Formula	Space group	Functional	Result	measured
CsK5As2	P3m1	DFT-HSE06	calculated smallest direct gap 0.753 eV; hole mass (harmonic mean over directions) 1.784 m_e	-
Zn7S2Te5	R3m	DFT-PBEsol	electron effective mass 0.11 m_e	-
La2RbKO4	P-6m2	DFT-PBEsol	lowest optical phonon at the zone centre (negative if imaginary) 35.80 cm⁻¹	-
Ba5P4	Cmce	DFT-r2SCAN	volume 32.8 Å³/atom	Ba5P4 (Pnma): volume = 32.10 Å³/atom (diffraction)